Computed values

With r²SCAN, we obtain for Ba₃AuIn₃Ge₂ (space group P6̄2m, No. 189) a volume of 29.3 Å³/atom.

Calculations on C₄H₈Li₂N₈O₁₀ (space group P1̄, No. 2) with r²SCAN+rVV10 yield a volume of 9.1 Å³/atom.

Calculations on Er₂Cu₂O₅ (space group Pna2₁, No. 33) with r²SCAN+U yield a volume of 12.7 Å³/atom. When it is measured, the volume is 12.95 Å³/atom (diffraction).

Calculations on C₁₅H₁₁Br₂MnN₃ (space group C2/c, No. 15) with r²SCAN+rVV10 yield a volume of 11.2 Å³/atom.